We ran DFT-r2SCAN on layered LiNiO2 (R-3m) (at 2 GPa) and found that its lattice parameter a is 2.846 Å, its lattice parameter c is 13.98 Å, its crystal density is 4.961 g/cm^3, its mean nearest-neighbour distance is 1.982 Å, its shortest O–X distance (X in the first shell) is 1.948 Å and its longest O–X distance (X = first-shell neighbor) is 2.084 Å. When LiNiO2 (R-3m) at ambient pressure is measured, the density is 4.8 g/cm³. When LiNiO2 (α-NaFeO2 type, R-3m) at ambient pressure is measured, a = 2.886, c = 14.214 Å. When Bi2CaHg2Na2 (R-3m) (biaxially strained by -1% in the (0001) plane) is calculated with DFT-r2SCAN, the lattice parameter a is 5.173 Å, the lattice parameter c is 26.90 Å, the crystal density is 7.233 g/cm^3, the mean nearest-neighbour distance is 3.177 Å, the shortest Bi–X distance (X in the first shell) is 3.085 Å and the longest Bi–X distance (X = first-shell neighbor) is 3.645 Å. When LuSeH (P-6m2) is calculated with DFT-HSE06, the lattice parameter a is 3.758 Å, the lattice parameter c is 3.845 Å, the crystal density is 9.001 g/cm^3 and the mean nearest-neighbour distance is 2.413 Å. When LuSeH (P-6m2) is measured, a = 3.747 Å. When Ni2In-type NiMnSi (external pressure of 3 GPa) is calculated with DFT-PBEsol, the lattice parameter a is 3.890 Å, the lattice parameter c is 5.013 Å, the crystal density is 7.164 g/cm^3, the mean nearest-neighbour distance is 2.333 Å, the shortest Ni–X distance (X in the first shell) is 2.246 Å and the longest Ni–X distance (X = first-shell neighbor) is 2.572 Å. In the lab, NiMnSi (hexagonal Ni2In type, P63/mmc) at ambient pressure shows a = 4.04, c = 5.38 Å (1273 K). When Sr4Te3 (R-3m) is calculated with DFT-r2SCAN, the lattice parameter a is 4.674 Å, the lattice parameter c is 46.04 Å, the crystal density is 4.194 g/cm^3, the mean nearest-neighbour distance is 3.333 Å, the shortest Sr–X distance (X in the first shell) is 3.328 Å and the longest Sr–X distance (X = first-shell neighbor) is 3.345 Å. When Mn4CaBaAs4 (Pm) (biaxially strained by +1% in the (001) plane) is calculated with DFT-PBEsol, the lattice parameter a is 6.957 Å, the length of lattice vector b is 3.792 Å, the lattice parameter c is 7.276 Å, the crystal density is 6.050 g/cm^3, the mean nearest-neighbour distance is 2.541 Å and the shortest Ca–X distance (X in the first shell) is 3.021 Å. We ran DFT-r2SCAN on Na3Rb2Br5 (C2/m) (+0.5% [001] uniaxial strain) and found that its lattice parameter a is 15.74 Å, its length of lattice vector b is 4.486 Å, its lattice parameter c is 11.30 Å, its crystal density is 3.259 g/cm^3, its mean nearest-neighbour distance is 3.000 Å and its shortest Na–X distance (X in the first shell) is 2.843 Å. When RhSn2 (Pnma) is calculated with DFT-r2SCAN, the lattice parameter a is 8.166 Å, the length of lattice vector b is 3.270 Å, the lattice parameter c is 9.076 Å, the crystal density is 9.328 g/cm^3, the mean nearest-neighbour distance is 2.736 Å and the shortest Sn–X distance (X in the first shell) is 2.720 Å. Experiment gives RhSn2 (CoGe2 type) a density of 9.39 g/cm³ (low-temperature form). We ran DFT-r2SCAN on guanajuatite (bismuth selenide) (biaxially strained by -1.5% in the (001) plane) and found that its lattice parameter a is 12.17 Å, its length of lattice vector b is 4.074 Å, its lattice parameter c is 11.74 Å, its crystal density is 7.469 g/cm^3, its mean nearest-neighbour distance is 2.767 Å and its shortest Se–X distance (X in the first shell) is 2.715 Å. In experiments on Bi2Se3 (Pnma), a = 11.83, b = 4.09, c = 11.62 Å (diffraction, on the paper's own axes). In experiments on unstrained Bi2Se3 (tetradymite, R-3m), the density is 7.51 g/cm³. We ran DFT-r2SCAN on Ti6O (P-31m) (+1% [0001] uniaxial strain) and found that its lattice parameter a is 5.092 Å, its lattice parameter c is 4.774 Å, its crystal density is 4.696 g/cm^3, its mean nearest-neighbour distance is 2.092 Å, its shortest Ti–X distance (X in the first shell) is 2.092 Å and its longest Ti–X distance (X = first-shell neighbor) is 2.092 Å. In the lab, unstrained Ti6O (P-31m) shows a = 5.13, c = 4.74 Å (diffraction). When Si3GeSn2 (P3m1) (-2% biaxial strain in the (0001) plane) is calculated with DFT-r2SCAN, the lattice parameter a is 4.019 Å, the lattice parameter c is 20.79 Å, the crystal density is 4.504 g/cm^3, the mean nearest-neighbour distance is 2.451 Å, the shortest Sn–X distance (X in the first shell) is 2.520 Å and the longest Sn–X distance (X = first-shell neighbor) is 2.819 Å. When TlBr2I (P63/mmc) is calculated with DFT-HSE06, the lattice parameter a is 5.348 Å, the lattice parameter c is 16.57 Å, the crystal density is 3.975 g/cm^3 and the mean nearest-neighbour distance is 2.876 Å. We ran DFT-r2SCAN on CdAg2GeSe3Te (Cm) and found that its lattice parameter a is 8.579 Å, its length of lattice vector b is 8.427 Å, its lattice parameter c is 7.441 Å, its crystal density is 5.720 g/cm^3, its mean nearest-neighbour distance is 2.515 Å and its interaxial angle β in the conventional cell is 124.3 deg. When C12H14Cl4N4O2Pt (P-1) (external pressure of 6 GPa) is calculated with r2SCAN+D3(BJ), the lattice parameter a is 6.606 Å, the length of lattice vector b is 6.755 Å, the lattice parameter c is 7.768 Å, the crystal density is 2.916 g/cm^3, the mean nearest-neighbour distance is 1.254 Å and the shortest N–X distance (X in the first shell) is 1.009 Å. As measured, C12H14Cl4N4O2Pt (P-1) has a = 6.889, b = 7.707, c = 8.203 Å (single crystal, 173 K, single-crystal X-ray diffraction, on the paper's own axes). We ran DFT-HSE06 on SrTlO6I (P312) and found that its lattice parameter a is 5.507 Å, its lattice parameter c is 5.238 Å, its crystal density is 6.216 g/cm^3, its mean nearest-neighbour distance is 1.991 Å, its shortest I–X distance (X in the first shell) is 1.874 Å and its longest I–X distance (X = first-shell neighbor) is 1.874 Å. When NbAl2BaO6 (I-42m) (external pressure of 6 GPa) is calculated with DFT-r2SCAN, the lattice parameter a is 5.181 Å, the lattice parameter c is 7.649 Å, the crystal density is 6.149 g/cm^3, the mean nearest-neighbour distance is 2.001 Å, the shortest O–X distance (X in the first shell) is 1.912 Å and the longest O–X distance (X = first-shell neighbor) is 2.085 Å. We ran DFT-PBEsol on Pd2USi2 (I4/mmm) (biaxially strained by +3.6% in the (001) plane) and found that its lattice parameter a is 4.144 Å, its lattice parameter c is 9.857 Å, its crystal density is 9.950 g/cm^3, its mean nearest-neighbour distance is 2.530 Å, its shortest Si–X distance (X in the first shell) is 2.297 Å and its longest Si–X distance (X = first-shell neighbor) is 2.454 Å. In experiments on unstrained Pd2USi2 (ThCr2Si2 type, I4/mmm), a = 4.089, c = 10.051 Å. We ran r2SCAN+D3(BJ) on Al3Se2S (P3m1) (external pressure of 3 GPa) and found that its lattice parameter a is 3.624 Å, its lattice parameter c is 23.22 Å, its crystal density is 3.408 g/cm^3, its mean nearest-neighbour distance is 2.372 Å and its ⟨dNN⟩ (Al site, 4-fold coordination) is 2.415 Å. When PdNiSi2 (P4mm) is calculated with DFT-r2SCAN, the lattice parameter a is 3.242 Å, the lattice parameter c is 4.885 Å, the crystal density is 7.155 g/cm^3 and the mean nearest-neighbour distance is 2.354 Å. We ran DFT-PBEsol on Mn2V2Cr3Ru (Pmmm) (remark: doubtful) and found that its lattice parameter a is 2.871 Å, its length of lattice vector b is 4.087 Å, its lattice parameter c is 8.055 Å, its crystal density is 8.234 g/cm^3 and its mean nearest-neighbour distance is 2.449 Å. When GaRu2Sc3 (P4/mmm) is calculated with DFT-r2SCAN, the lattice parameter a is 3.259 Å, the lattice parameter c is 9.683 Å, the crystal density is 6.567 g/cm^3, the mean nearest-neighbour distance is 2.770 Å, the shortest Sc–X distance (X in the first shell) is 2.725 Å and the longest Sc–X distance (X = first-shell neighbor) is 3.541 Å. We ran HSE06+D3 on silicon diselenide (P-3m1) (-3% [11-20] uniaxial strain) and found that its lattice parameter a is 3.448 Å, its lattice parameter c is 6.277 Å, its crystal density is 4.870 g/cm^3, its mean nearest-neighbour distance is 2.416 Å, its shortest Se–X distance (X in the first shell) is 2.416 Å and its longest Se–X distance (X = first-shell neighbor) is 2.460 Å. Measurements on unstrained SiSe2 (Ibam) find a density of 3.65 g/cm³. We ran r2SCAN+rVV10 on Ga3B4N4P3 (R3m) and found that its lattice parameter a is 2.976 Å, its lattice parameter c is 61.72 Å, its crystal density is 4.224 g/cm^3, its mean nearest-neighbour distance is 1.812 Å, its shortest P–X distance (X in the first shell) is 1.863 Å and its longest P–X distance (X = first-shell neighbor) is 1.964 Å. When Ti2VSi3C6 (P3m1) (+1% [11-20] uniaxial strain) is calculated with DFT-r2SCAN, the lattice parameter a is 3.168 Å, the lattice parameter c is 15.81 Å, the crystal density is 3.639 g/cm^3, the mean nearest-neighbour distance is 1.922 Å, the shortest Si–X distance (X in the first shell) is 1.885 Å and the longest Si–X distance (X = first-shell neighbor) is 1.931 Å.